crystal; space group; system; functional; remark; result; observed
BaZnF4; Cmc21; +1% uniaxial strain along [100]; r²SCAN; -; "frequency of the lowest Γ-point optical mode (negative values denote imaginary frequencies) 53.86 cm-1; orientationally averaged electronic relative permittivity εr,∞ 2.410; long-wavelength refractive index n∞ averaged over polarisation directions 1.552"; unstrained BaZnF4 (Cmc21): refractive index = 1.524 (at 530 nm, greatest principal value)
SnPtCo2O4; C2/m; -; GGA-PBE; -; density of electronic states g(E) within roughly 0.2 eV on either side of the Fermi level 0.251 states/eV per atom; -
Pb3GeO4; Cm; fixed Sn3GeO4 cell; rev-vdW-DF2; -; "mean distance to the closest neighbouring atom 2.150 Å; mean distance d_avg of the 4 nearest atoms from the Pb site 2.372 Å"; -
RbSO2F (rubidium fluorosulfite); P21/m; +2% equibiaxial strain in (001), other strain components zero; GGA-PBEsol; -; "mean distance to the closest neighbouring atom 1.834 Å; shortest S–neighbor distance in the first coordination shell 1.478 Å; longest S–neighbour distance in the first coordination sphere 1.478 Å"; -
Rb2TeCl3I3; R3m; -; GGA-PBEsol; -; mean atomic volume 37.9 A^3/atom; -
In4GaAlN6; P3m1; -1% uniaxial deformation along [11-20]; DFT-LDA; -; "lattice parameter a 3.374 Å; cell length c 16.61 Å; mass per unit volume 6.536 g cm⁻³; mean distance to the closest neighbouring atom 2.012 Å; shortest Al–neighbor distance in the first coordination shell 1.857 Å; longest Al–neighbour distance in the first coordination sphere 2.018 Å"; -
CuAu-I ordered GaInAs2; -; under biaxial strain of -0.5% in the (001) plane; r²SCAN0; -; calculated band-gap energy 1.61 eV; Ga0.5In0.5As (alloy): band gap = 0.8 eV (polycrystal, 100 K, direct, n = 5e16 to 2.5e18 cm-3, photoconductivity)
LiNiGa2; Fm-3m; -; SevenNet-l3i5 (machine-learned potential); -; mean atomic volume 13.0 A^3/atom; -
Co2NiCu; Pmm2; -; GGA-PBEsol; -; total magnetic moment per atom 0.95 μB per atom; -
Ba2ZrTiO6; Fm-3m; -; r²SCAN; doubtful; harmonic average of the effective mass of holes over crystal directions 1.167 m0; -
cubic perovskite strontium zirconate; -; -; PW91; doubtful: it includes the strain energy of another functional's geometry; formation energy per atom -3.28 eV atom⁻¹; SrZrO3 (Pnma): formation enthalpy = -1767.3 kJ/mol, or -3.6634 eV/atom (298 K)
Ba2YGaS5; Cmc21; under biaxial strain of -1.5% in the (010) plane; GGA-PBEsol; -; mean atomic volume 25.1 A^3/atom; -
lonsdaleite germanium; -; -1% uniaxial deformation along [11-20]; GGA-PBEsol; -; mean atomic volume 22.8 A^3/atom; unstrained Ge (Fd-3m): volume = 22.63 Å³/atom (298 K, diffraction)
CrRe2MoO12; P4mm; -; GGA-PBEsol; -; formation energy per atom -1.69 eV atom⁻¹; -
HfNb2CN2; C2/m; -; GGA-PBEsol; -; "density of electronic states g(E) within roughly 0.4 eV on either side of the Fermi level 0.330 states/eV per atom; energy relative to the Immm ordering -23.89 meV/atom"; -
GeSi3O8; P321; P321-ordered, unlike-pair fraction 50%; r²SCAN; -; "mass per unit volume 2.441 g cm⁻³; mean distance to the closest neighbouring atom 1.618 Å; lattice parameter a 5.064 Å; cell length c 17.45 Å"; -